Simulation summary

ZrRb2ClBr5 in I4mm, neutral Cl monovacancy (VCl), simulation box of 36 atoms by DD-PBE0 => computed maximum bandgap in the neighbourhood of the Fermi energy 3.062 eV, cell spin magnetic moment 1 μB, maximum site-projected spin moment 0.677 μB
Cd5Zn3Se8 (cadmium zinc selenide) in P3m1, neutral Cd on the Zn site (CdZn) (site 3 of 3), simulation box of 48 atoms by DSH+SOC => computed maximum bandgap in the neighbourhood of the Fermi energy 1.968 eV, computed E_LUMO − E_HOMO 1.968 eV
palmierite-type Nb2Ba3O8, substitutional S impurity at the O site (SO) (5-fold site), 12.5% S substitution by DD-r2SCANH => computed maximum bandgap in the neighbourhood of the Fermi energy 6.226 eV, computed E_LUMO − E_HOMO 6.226 eV
MgCdHgTe3 (magnesium cadmium mercury telluride) in P-4m2, neutral Mg on the Hg site (MgHg) (site 2 of 2), simulation box of 24 atoms by vdW-DF2 => computed maximum bandgap in the neighbourhood of the Fermi energy 0.882 eV, computed E_LUMO − E_HOMO 0.882 eV
ScAgTe2 in R3m by GW (G0W0 from HSE06) => computed maximum bandgap in the neighbourhood of the Fermi energy 1.284 eV, computed E_LUMO − E_HOMO 1.284 eV
CaMg5Se6 (calcium magnesium selenide) in C2/m by GW (G0W0 from PBE) => computed maximum bandgap in the neighbourhood of the Fermi energy 3.182 eV, computed E_LUMO − E_HOMO 3.182 eV
LiSrP in P4/nmm by hybrid DFT (HSE06) => computed maximum bandgap in the neighbourhood of the Fermi energy 1.531 eV, computed E_LUMO − E_HOMO 1.531 eV
AlGa6P2As5 in Cm, substitutional Zn impurity at the Ga site (ZnGa) (site 6 of 6), sublattice concentration 1/12 by SG4 => computed maximum bandgap in the neighbourhood of the Fermi energy 0.831 eV, computed E_LUMO − E_HOMO 0.000 eV
Cd3Se2Te in Fdd2 by HISS => computed maximum bandgap in the neighbourhood of the Fermi energy 1.749 eV, computed E_LUMO − E_HOMO 1.749 eV
wolframite-type GaTaO4 in P2/c, Ni substituting for Ga, 12.5% Ni by DFT-PBEsol (remark: doubtful) => computed maximum bandgap in the neighbourhood of the Fermi energy 1.390 eV [expt.: undoped GaTaO4 (P2/c): band gap 4.61 eV (powder, diffuse reflectance)]
TiFeBiSrO6 in R3, substitutional Se impurity at the O site (SeO) (next to 1 Fe and 1 Ti), sublattice concentration 1/24 by DFT (r2SCAN) (remark: not the ground state) => computed maximum bandgap in the neighbourhood of the Fermi energy 1.440 eV, computed E_LUMO − E_HOMO 1.440 eV
BeAl2Te4 (beryllium aluminum telluride) in I-4, neutral Be monovacancy (VBe), simulation box of 35 atoms by hybrid DFT (HSE06) => computed maximum bandgap in the neighbourhood of the Fermi energy 2.137 eV
Cu2ZnSiS4 in Pmn21, Ag substituting for Cu, 1 in 8 by AK13 => computed maximum bandgap in the neighbourhood of the Fermi energy 2.291 eV, computed E_LUMO − E_HOMO 2.291 eV [expt.: undoped Cu2ZnSiS4 (wurtz-stannite, Pmn21): band gap 2.97 eV (300 K, indirect)]
Ba3CaTe4 (barium calcium telluride) in Cmmm, substitutional I impurity at the Te site (ITe) (next to 5 Ba and 1 Ca), sublattice concentration 1/16 by MS0 => computed maximum bandgap in the neighbourhood of the Fermi energy 2.026 eV, computed E_LUMO − E_HOMO 0.000 eV
Cs2InCl5 (cesium indium chloride) in I4mm, neutral Cs monovacancy (VCs), simulation box of 32 atoms by DD-r2SCANH => computed maximum bandgap in the neighbourhood of the Fermi energy 5.521 eV, cell spin magnetic moment 1 μB, maximum site-projected spin moment 0.116 μB
Cs2PdCl4 (cesium palladium chloride) in P4/mmm by r2SCANh => computed maximum bandgap in the neighbourhood of the Fermi energy 2.969 eV, computed E_LUMO − E_HOMO 2.969 eV
SrCa3Hf4O12 (strontium calcium hafnium oxide) in Pm, substitutional Ba impurity at the Ca site (BaCa) (site 2 of 3), sublattice concentration 1/6 by hybrid DFT (HSE06) => computed maximum bandgap in the neighbourhood of the Fermi energy 5.983 eV, computed E_LUMO − E_HOMO 5.983 eV
BaCrP2O7 in P-1 by DD-RSH-CAM => computed maximum bandgap in the neighbourhood of the Fermi energy 7.606 eV, computed E_LUMO − E_HOMO 7.606 eV, maximum site-projected spin moment 3.417 μB
Bi4As2S3 in P-3m1 by HSE06+D3(BJ) => computed maximum bandgap in the neighbourhood of the Fermi energy 0.932 eV, computed E_LUMO − E_HOMO 0.932 eV
HfTeSe4 in C2/m by HSE06+D3(BJ) => computed maximum bandgap in the neighbourhood of the Fermi energy 1.017 eV, computed E_LUMO − E_HOMO 1.017 eV
Rb2SiH5F in I4mm, neutral F monovacancy (VF), simulation box of 36 atoms by hybrid DFT (HSE06) => computed maximum bandgap in the neighbourhood of the Fermi energy 2.223 eV, computed E_LUMO − E_HOMO 1.287 eV, cell spin magnetic moment 1 μB, maximum site-projected spin moment 0.104 μB
NaZr2VF11 (sodium zirconium vanadium fluoride) in C2/m by r2SCAN+rVV10 => computed maximum bandgap in the neighbourhood of the Fermi energy 5.333 eV, computed E_LUMO − E_HOMO 1.495 eV
Cs4HClBr2 in P2/m, substitutional I impurity at the Cl site (ICl), sublattice concentration 1/4 by DFT (LDA) => computed maximum bandgap in the neighbourhood of the Fermi energy 2.871 eV, computed E_LUMO − E_HOMO 2.871 eV
Cu2SnCl6 (copper tin chloride) in R3, substitutional Ag impurity at the Cu site (AgCu) (site 2 of 2), sublattice concentration 1/8 by vdW-DF3-opt2 => computed maximum bandgap in the neighbourhood of the Fermi energy 1.860 eV, computed E_LUMO − E_HOMO 0.773 eV
Y4S3O4 in Amm2 by hybrid DFT (HSE06) => computed maximum bandgap in the neighbourhood of the Fermi energy 3.078 eV, computed E_LUMO − E_HOMO 3.078 eV
Na2TlSbI6 in R3, neutral I vacancy (site 2 of 2), 30-atom cell by HISS => computed maximum bandgap in the neighbourhood of the Fermi energy 1.780 eV, computed E_LUMO − E_HOMO 1.780 eV, cell spin magnetic moment 1 μB, maximum site-projected spin moment 0.526 μB
BaO (barium oxide) in P42/mnm, substitutional Y impurity at the Ba site (YBa), sublattice concentration 1/16 by hybrid DFT (HSE06) => computed maximum bandgap in the neighbourhood of the Fermi energy 2.651 eV, computed E_LUMO − E_HOMO 0.000 eV [expt.: undoped BaO (Fm-3m): band gap 3.95 eV]
MgHgSe2 in P1, Zn substituting for Hg (site 1 of 2), 1 in 8 by HSEsol => computed maximum bandgap in the neighbourhood of the Fermi energy 1.718 eV, computed E_LUMO − E_HOMO 1.718 eV
pyrite-type SiN2, substitutional Co impurity at the Si site (CoSi), sublattice concentration 1/16 by DFT (r2SCAN) => computed maximum bandgap in the neighbourhood of the Fermi energy 2.643 eV, computed E_LUMO − E_HOMO 0.585 eV
KTl2TaSe4 (potassium thallium tantalum selenide) in I-42m, neutral Tl on the Ta site (TlTa), simulation box of 32 atoms by DFT (r2SCAN) => computed maximum bandgap in the neighbourhood of the Fermi energy 1.855 eV, computed E_LUMO − E_HOMO 0.000 eV
GeBi2S2Te2 in R3m by hybrid DFT (HSE06) => computed maximum bandgap in the neighbourhood of the Fermi energy 1.216 eV, computed E_LUMO − E_HOMO 1.216 eV
Al3In4P6As in P1, neutral As on the P site (AsP) (site 3 of 6), simulation box of 28 atoms by hybrid DFT (HSE06) => computed maximum bandgap in the neighbourhood of the Fermi energy 1.980 eV, computed E_LUMO − E_HOMO 1.980 eV